## AgCuHgSnS4 [I-4]
DFT (r2SCAN) results
elastic shear modulus: 19 GPa
Young's modulus E: 51 GPa

## pyrochlore Sm2Ti2O7
DFT-PBEsol results
ΔEf: -3.37 eV per atom

## ZrSe5 [Cmcm]
optB86b-vdW results
net magnetization: 0.00 μ_B/atom

## tetragonal spinel CuCr2O4, gap: own, wavelength: 220, period: 114, width: 34, height: 171
Meep, on r2SCAN+U results
extinction ratio of the wire-grid polariser at a wavelength of 220 nm: 36.4 dB
transmission of the wire grid at 220 nm: 21 %

## Gd2Cu2Sn intermetallic [Cmmm]
DFT (r2SCAN) results
B0: 76 GPa

## Y3CuAl3Si2 [P-62m], (21-31) surface
DFT (r2SCAN) results
surface energy γ: 1.35 J/m2

## 4H-SnS2, element: Sn
r2SCAN+rVV10, harmonic results
r2SCAN frequency of the lowest optical mode at Γ (negative values denote imaginary frequencies): 27 cm-1
highest optical phonon frequency at the Gamma point calculated with r2SCAN without LO/TO splitting: 362 cm-1
ω_min at cell-doubling q-points (r2SCAN, negative if imaginary): 19 cm-1
wavenumber of the largest imaginary mode at the r²SCAN level (written as negative, 0 if absent): 0 cm-1
highest r2SCAN phonon frequency: 362 cm-1
phonon DOS centroid (r2SCAN): 212 cm-1
lab value: SnS2 (P-3m1): highest zone-centre phonon = 339 cm⁻¹ (single crystal, room-temperature far-infrared reflectivity)

## zirconium zinc oxide Zr3Zn3O [Fd-3m]
DFT (r2SCAN) results
ρ: 7.32 g/cc
ΔE vs. competing phases: 14 meV atom⁻¹
E_coh: 4.55 eV per atom
DOS at EF: 0.60 per eV per atom

## BaCd(CO3)2 [R-3]
DFT (r2SCAN) results
volume: 13.9 A^3/atom

## Fe9Co7 intermetallic [Pm-3m]
DFT (r2SCAN) results
net magnetization: 2.41 μ_B/atom

## BaRh2Si9 [C2/c]
hybrid DFT (HSE06) results
volume: 17.1 A^3/atom

## Ti7Ge3O20 [Cmmm]
hybrid DFT (HSE06) results
computed VBM–CBM gap: 3.04 eV

## Dy12Ge5S28 [P1]
r2SCANh results
ρ: 5.56 g/cc
ΔE vs. competing phases: 12 meV atom⁻¹
lab value: Dy6Ge2.5S14 (alloy, hexagonal, P63): density = 5.59 g/cm³ (calculated from X-ray cell)

## lithium gallium oxide LiGaO2 [Pna2_1], gap: G0W0, wavelength: 589, thickness: 500
G0W0 from r2SCAN results
computed G0W0 band gap to which the spectrum is shifted: 6.20 eV
lab value: band gap = 5.6 eV (orthorhombic)

## Tb2(CN2)NBr [Cmmm]
DFT (r2SCAN) results
remark: 4f moments left out
net magnetization: 0.00 μ_B/atom

## HgBeSe2 [I-42d]
hybrid DFT (HSE06) results
computed VBM–CBM gap: 1.86 eV

## sinhalite (MgAlO(BO3))
DFT (r2SCAN) results
B0: 170 GPa

## monoclinic Cr3Te4, (20-1) surface
DFT (r2SCAN) results
electron work function: 4.75 eV
lab value: Cr3Te4 (C2/m): work function = 5.49 eV (film, 7 nm, synchrotron photoemission)

## sodium indium oxide NaInO2 [R-3m]
HSE06+D3 results
volume: 11.9 A^3/atom

## Hf4Se [I-42d]
DFT (r2SCAN) results
ρ: 12.44 g/cc
ΔE vs. competing phases: 87 meV atom⁻¹
E_coh: 6.07 eV per atom
DOS at EF: 0.28 per eV per atom

## lead yttrium telluride PbY2Te4 [P2/m]
hybrid DFT (HSE06) results
net magnetization: 0.00 μ_B/atom

## ZrTaC2 [P4/mmm], (110) surface
DFT (r2SCAN) results
electron work function: 3.38 eV

## cesium copper selenide CsCuSe2 [P2_1/c], (10-2) surface
DFT (r2SCAN) results
surface energy γ: 0.17 J/m2

## tungsten nitride W5N6 [P6_3/mcm], (11-23) surface
r2SCAN+rVV10 results
surface energy γ: 3.12 J/m2